Calculated properties

CdSnSb2, film with its surfaces parallel to the (110) planes, approximately 14 Å thick, with Bi on the outermost Sb sites by PBEsol -> ionization potential 4.4 eV
SrMnGe (100) in P4/nmm, tetragonal, 7.9 Å thin film by HSE12 -> net magnetic moment 1.2 μB per atom
NaO in P63/mmc, S substituting for O, 1 in 16 by r2SCAN -> lattice constant a 3.743 Å, lattice constant c 8.467 Å, mean distance from the doped site to its nearest neighbour 1.736 Å, change in volume per atom 5.297 %
Sr2Ga3 in Fdd2, (100) surface, 15.6 Å film by HSE06 -> work function 2.5 eV
W2MoS5Te in P3m1, trigonal, As_{S} defect (site 2 of 5), on 1 of 20 sublattice sites by GFN1-xTB (tight binding) (remark: doubtful: it relaxed to a cell whose proportions differ from the given one's by over 8%) -> calculated widest gap near the Fermi level 0.363 eV, calculated gap between filled and empty levels 0.000 eV
Ga3AlTeSe3 in P3m1, trigonal, Sb_{Te} defect (next to 3 Al), on 1 of 6 sublattice sites by HSE06+D3(BJ) (remark: doubtful: it includes the strain energy of another functional's geometry) -> substitution energy 1.8 eV
Sn3PtS7Te in R3m, rhombohedral, neutral S_{Sn} defect, 24-site supercell by r2SCAN+rVV10 -> calculated widest gap near the Fermi level 0.574 eV, calculated gap between filled and empty levels 0.574 eV
Rb2Cu2TiS4 in P42/mcm, Sb substituting for Ti, 1 in 4 by HSE06 (remark: doubtful: it includes the strain energy of another functional's geometry) -> substitution energy 6.0 eV
MnFe7B8 in Cm by PBEsol -> mean distance from Mn to its 7 nearest neighbours 2.133 Å, mean distance from Fe to its 7 nearest neighbours 2.123 Å
Rh7In in Fm-3m, cubic, neutral V_{In} defect, 32-site supercell by r2SCAN -> density of states within about 0.4 eV of the Fermi level 1.117 states/eV per atom
Zr3TaC2N2 (11-20) in R-3m, rhombohedral, 8.0 Å thin film by r2SCAN -> mean distance to the nearest neighbour 2.174 Å, distance between the film's outermost nuclei 6.397 Å, shortest distance between two atoms 2.061 Å
zircon gadolinium vanadate, Se_{O} defect, on 1 of 24 sublattice sites by PBEsol -> lattice constant a 7.264 Å, lattice constant c 6.331 Å, mean distance from the doped site to its nearest neighbour 2.185 Å, change in volume per atom 2.748 %
Rb2TeCl2Br4 (101) in I4/m, tetragonal, 6.1 Å thin film by r2SCAN -> surface energy 0.1 J/m²
KNaPH in P3m1, (11-20) surface, 9.9 Å film by HSE06 -> calculated smallest direct gap 1.658 eV
Ru3Co3Ge2Si4 in Amm2, orthorhombic by r2SCAN -> density of states within about 0.4 eV of the Fermi level 0.298 states/eV per atom, spin polarisation near the Fermi level 43.58 %, largest spin moment on one atom 1.075 μB
Mg2GaAl3O8 in R3m, rhombohedral, P_{O} defect (next to 3 Al and 1 Mg), on 1 of 32 sublattice sites by SevenNet-l3i5 (machine-learned potential) -> substitution energy 7.6 eV
Sr2Au4ZnSi3 in P-4m2, tetragonal by PBEsol -> density of states within about 0.4 eV of the Fermi level 0.390 states/eV per atom
YbNi2Ge2 in I4/mmm, (100) surface, 8.0 Å film by TASK -> work function 3.9 eV
In2GaAl2As5 (100) in C2, monoclinic, 4.6 Å thin film by r2SCAN -> work function 4.9 eV
MgCdZn2Se4 in Pmm2, Be substituting for Mg, 1 in 4 by r2SCAN+SOC (remark: doubtful: it includes the strain energy of another functional's geometry) -> substitution energy 1.3 eV
wolframite-type scandium niobate (010), 11.3 Å thin film by PBEsol -> calculated band gap 3.6 eV [expt.: bulk ScNbO4 (monoclinic wolframite-type, P2/c): band gap = 4.8 eV (powder, UV-vis diffuse reflectance)]
Ta2Pd in P4/nmm, (100) surface, 8.2 Å film by EAM (force field) -> surface energy 2.1 J/m²
Nb2W8Mo (001) in C2/m, monoclinic, 13.7 Å thin film by PBEsol -> work function 4.0 eV
MoIr4Cu3Al4 (100) in C2, monoclinic, 12.2 Å thin film by r2SCAN+SOC -> work function 4.7 eV